formula  symmetry  case  functional  remark  ΔEf [eV per atom]  observed
intermetallic HfZrCoNi  Amm2, orthorhombic  -  vdW-DF2  doubtful: it includes the strain energy of another functional's geometry  -0.41  -
Pt4AuSn  P21/m  -  r2SCAN+SOC  doubtful: it includes the strain energy of another functional's geometry  -0.15  -
intermetallic Cr3Ru  P4/mmm, tetragonal  -  r2SCAN meta-GGA  doubtful  0.12  -
calcium phosphide (CaP4)  P21/c, monoclinic  -  BLYP  doubtful: it includes the strain energy of another functional's geometry  -0.56  -
VOF3  Cmc21  sheet, 1 layer  rVV10  -  -2.71  -
AgTlO2  R-3m  -  r2SCAN meta-GGA  -  -0.55  -
Nb6TaC2N5  P-6m2, hexagonal  -  r2SCAN meta-GGA  -  -1.05  -
ordered SnS1.6Se0.4  C2/m, monoclinic  nanosheet, 1 layer  rVV10  -  -0.36  -
intermetallic Co2PdPtNi8  C2/m, monoclinic  -  SevenNet-0 (machine-learned potential)  -  0.04  -
silver antimonide (AgSb3)  R-3m, rhombohedral  -  DFT-LDA  doubtful: it includes the strain energy of another functional's geometry  0.12  -
intermetallic NbPtCuNi3  R3m, rhombohedral  -  DFT-LDA  doubtful: it includes the strain energy of another functional's geometry  -0.33  -
uranium disilicide  I41/amd, tetragonal  -  optB86b-vdW  doubtful: it includes the strain energy of another functional's geometry  -0.28  formation enthalpy = -128.1 kJ/mol (tellurium reaction calorimetry)
intermetallic Ti4NbCo5  P4/mmm, tetragonal  -  PET-OMat-S (machine-learned potential)  -  -0.34  -
cesium sodium cadmium oxide (CsNaCdO2)  C2/c, monoclinic  -  SCAN+rVV10  -  -1.39  -
Ca2PtRhSi2  P21/m  -  DFT (PBEsol)  -  -0.85  -
K2InGaTe4  I-4  -  HSE06 hybrid DFT  -  -0.79  -
thallium gallium disulfide  I222, orthorhombic  -  DFT (PBEsol)  -  -0.34  -
ordered ZrAuAl0.75Ga0.25  P-43m, cubic  -  MACE-MPA-0 (machine-learned potential)  -  -0.48  -
chromium tungsten osmium sulfide (CrW5Os2S8)  P1, triclinic  -  r2SCAN meta-GGA  -  -0.26  -
intermetallic RuSn4  Ccce, orthorhombic  -  HSE06 hybrid DFT  doubtful: it includes the strain energy of another functional's geometry  -0.10  -
scandium indium aluminum nitride (Sc2In3AlN6)  P31m, trigonal  -  r2SCAN meta-GGA  -  -0.95  -
AlGeTe3  P-31m  sheet, 1 layer  rVV10  -  -0.12  -
MgHf5Ir6  Immm  -  r2SCAN meta-GGA  -  -0.94  -
vanadium indium oxide (VInO3)  R3c, rhombohedral  -  AM05  doubtful: it includes the strain energy of another functional's geometry  -1.86  -